1. MgIr$_{2}$Si (space group Fm$\bar{3}$m): DFT-r2SCAN (remark: doubtful: the average over energy may be far from the value at the Fermi level itself, and can even change the other way) density of states within about 0.2 eV of the Fermi level 0.319 states/eV per atom, mean Fermi velocity 3.594 10⁵ m/s
2. TaSi$_{2}$ (space group I4/mmm): DFT-r2SCAN density of states within about 0.2 eV of the Fermi level 0.262 states/eV per atom, mean Fermi velocity 8.145 10⁵ m/s
3. Mo$_{2}$Co$_{3}$Ni$_{3}$ (space group P4mm), in the Fe$_{2}$Co$_{3}$Ni$_{3}$ lattice: SCAN density of states within about 0.2 eV of the Fermi level 1.061 states/eV per atom
4. Al (space group I$\bar{4}$3d): DFT-r2SCAN density of states within about 0.2 eV of the Fermi level 0.392 states/eV per atom
5. SrPbNb$_{2}$O$_{6}$ (space group P4/mmm), under uniaxial strain of -2% in the [001] direction: DFT-PBE density of states within about 0.2 eV of the Fermi level 0.317 states/eV per atom, energy relative to the unstrained cell 4.872 meV/atom, uniaxial stress, positive in tension -5.682 GPa
6. ZrN (space group P6$_{3}$/mmc), +1.6% equibiaxial strain in (0001): AM05 density of states within about 0.2 eV of the Fermi level 0.253 states/eV per atom, energy relative to the unstrained cell 11.00 meV/atom, mean in-plane stress, positive in tension 9.219 GPa
7. RuCuAl$_{2}$ (space group Cmme), under uniaxial strain of +1.2% in the [100] direction: DFT-r2SCAN density of states within about 0.2 eV of the Fermi level 0.477 states/eV per atom, energy relative to the unstrained cell 1.948 meV/atom, uniaxial stress, positive in tension 3.745 GPa
8. MoN (space group P6$_{3}$/mmc), under uniaxial strain of +1.6% in the [11$\bar{2}$0] direction: DFT-PBE density of states within about 0.2 eV of the Fermi level 0.389 states/eV per atom
9. hcp Fe, pressure: 6 GPa: DFT-PBEsol density of states within about 0.2 eV of the Fermi level 1.147 states/eV per atom, mean Fermi velocity 3.796 10⁵ m/s
10. La$_{3}$YN (space group Pm$\bar{3}$m): WC density of states within about 0.2 eV of the Fermi level 1.037 states/eV per atom
11. ReSTe (space group P$\bar{6}$m2): DFT (LDA) density of states within about 0.2 eV of the Fermi level 0.845 states/eV per atom
12. IrPtNi$_{2}$Si$_{4}$ (space group Pm): LAK density of states within about 0.2 eV of the Fermi level 0.258 states/eV per atom
13. HgAsSe$_{2}$ (space group R$\bar{3}$m): DFT-PBE density of states within about 0.2 eV of the Fermi level 0.470 states/eV per atom, mean Fermi velocity 7.299 10⁵ m/s, elastic constant C11 79.61 GPa, elastic constant C12 44.80 GPa, elastic constant C13 43.34 GPa, elastic constant C33 65.06 GPa
14. Ga$_{2}$NP (space group P3m1): revPBE+D3(BJ) density of states within about 0.2 eV of the Fermi level 0.083 states/eV per atom
15. alpha-Sn: DFT-r2SCAN density of states within about 0.2 eV of the Fermi level 0.030 states/eV per atom, shear modulus (Hill average) 24.87 GPa, Young's modulus (Hill average) 62.67 GPa, elastic constant C11 67.24 GPa, elastic constant C12 31.67 GPa, elastic constant C44 31.13 GPa [measured: C11 69 GPa (cubic, single crystal), C12 29 GPa (diamond), C44 36.2 GPa (gray tin); Sn (I41/amd): shear modulus 20 GPa, Young's modulus 49.9 GPa (cast)]
16. Zr$_{3}$Nb$_{2}$N$_{5}$ (space group R$\bar{3}$m): r²SCAN+rVV10 density of states within about 0.2 eV of the Fermi level 0.368 states/eV per atom
17. TiTaN2 (space group P3m1), +2.4% biaxial strain in the (0001) plane: rSCAN density of states within about 0.2 eV of the Fermi level 0.632 states/eV per atom, mean Fermi velocity 3.092 10⁵ m/s
18. Sr$_{2}$TiVTe$_{6}$ (space group P$\bar{3}$m1): DFT-r2SCAN density of states within about 0.2 eV of the Fermi level 0.830 states/eV per atom, spin polarisation near the Fermi level 44.86 %, largest spin moment on one atom 1.752 μB
19. GeTaCSn (space group Pmm2), pressure: 20 GPa: DFT-PBE density of states within about 0.2 eV of the Fermi level 0.477 states/eV per atom
20. FeB (space group Cmcm): DFT-PBEsol density of states within about 0.2 eV of the Fermi level 0.798 states/eV per atom, mean Fermi velocity 2.531 10⁵ m/s, spin polarisation near the Fermi level -54.92 %, largest spin moment on one atom 1.196 μB [measured: FeB (Pnma): ordered moment 1.1 μB (for Fe, 4 K, magnetisation)]
21. NbCrMo (space group P3m1), in the NbWMo lattice: DFT-PBEsol density of states within about 0.2 eV of the Fermi level 0.648 states/eV per atom, mean Fermi velocity 5.820 10⁵ m/s
22. HfTi$_{3}$NbN$_{5}$ (space group R3m): DFT (LDA) density of states within about 0.2 eV of the Fermi level 0.407 states/eV per atom
23. BaSrZrNbO$_{6}$ (space group F$\bar{4}$3m), +1.6% equibiaxial strain in (110): RPBE density of states within about 0.2 eV of the Fermi level 0.212 states/eV per atom
24. WP (space group P$\bar{6}$m2), -1.5% equibiaxial strain in (0001): DFT-PBEsol density of states within about 0.2 eV of the Fermi level 0.354 states/eV per atom, mean Fermi velocity 7.271 10⁵ m/s, energy relative to the unstrained cell 8.620 meV/atom, mean in-plane stress, positive in tension -6.527 GPa